According to HSE06, hexagonal intermetallic ScCd2 in P6/mmm has a computed band gap of 0.0 eV.
According to r2SCAN+D3(BJ)-ATM, monoclinic yttrium scandium indium nitride YScIn2N4 in C2/m has a computed band gap of 2.4 eV.
Experiment gives unstrained BP (F-43m) a band gap of 2.1 eV. At the BLYP level, zinc-blende BP (uniaxially strained by +2% along [110]) shows a computed band gap of 1.4 eV.
At the PBEsol level, cubic zinc lutetium oxide ZnLu2O4 in Fd-3m shows a computed band gap of 2.2 eV.
At the B3PW91 level, YFCl2 in P63/mmc (on the lattice of YFBr2) shows a computed band gap of 6.4 eV.
According to RS-DDH, rhombohedral cesium gold bromide Cs2AuBr in R3m has a computed band gap of 4.4 eV.
At the HSE06 level, monoclinic AgAsO3 in C2/m shows a computed band gap of 2.1 eV.
According to DD-r2SCANH, Na3Sr2CaAsSb2 in Amm2 has a computed band gap of 2.2 eV.
According to HSE12s, tetragonal LiSr2AsO in P4/mmm has a computed band gap of 0.5 eV.
At the HSE06 level, tetragonal Zn3S2Se in I-4m2 (biaxially strained by -1.5% in the (100) plane) shows a computed band gap of 3.0 eV.
According to PBEsol, monoclinic SrPbTi2SnO8 in Cm (lattice parameters set to SrCaTi2SnO8 values) has a computed band gap of 1.9 eV.
At the PBEsol level, trigonal hafnium tantalum bismuth phosphide Hf3TaBi2P2 in P3m1 shows a computed band gap of 0.0 eV.
At the HSEsol level, Ti2Pt2NiCuAl2 in P-4m2 (-2% uniaxial strain along [001]) shows a computed band gap of 0.0 eV.
In the lab, In0.5Al0.5N (alloy, wurtzite, P63mc) shows an optical gap of 2.56 eV (film, sputtered on sapphire, degenerate n-type 10^20-10^21 cm-3, Burstein-Moss shifted). At the HSE06 level, trigonal ordered In0.5Al0.5N in P3m1 (uniaxially strained by +0.8% along [1-100]) shows a computed band gap of 2.1 eV.
At the mBJ level, Ruddlesden-Popper Ba2ZrO4 (biaxially strained by -3% in the (001) plane) shows a computed band gap of 4.3 eV.
According to r2SCAN, tetragonal strontium lanthanum nickel nitride SrLaNi2N2 in P-4m2 has a computed band gap of 0.0 eV.
At the HSE12 level, Ga4AlN4As in I-4m2 (at 5 GPa) shows a computed band gap of 0.0 eV.
At the HSE06 level, orthorhombic calcium titanium oxide CaTi2O4 in Cmcm (remark: doubtful) shows a computed band gap of 0.6 eV.
At the PBEsol level, Cu2InGa in P4/mmm shows a computed band gap of 0.0 eV.
According to PBEsol+SOC, orthorhombic intermetallic YZn3Cu2 in Cmmm has a computed band gap of 0.0 eV.
In experiments on CaTiO3 (perovskite, Pnma), the band gap is 3.5 eV (approximate). According to r2SCAN, CaTiO3 in R-3 has a computed band gap of 4.1 eV.
According to HSE06, rhombohedral Ga3AlPAs3 in R3m (biaxially strained by +2.4% in the (11-20) plane) has a computed band gap of 1.4 eV.
According to HSEsol, marcasite FeS2 in Pnnm (biaxially strained by +1.5% in the (001) plane) has a computed band gap of 2.2 eV.
At the evGW0@r2SCAN level, monoclinic Ag2In2SeS3 in C2 (biaxially strained by +1.5% in the (001) plane) shows a computed band gap of 1.2 eV.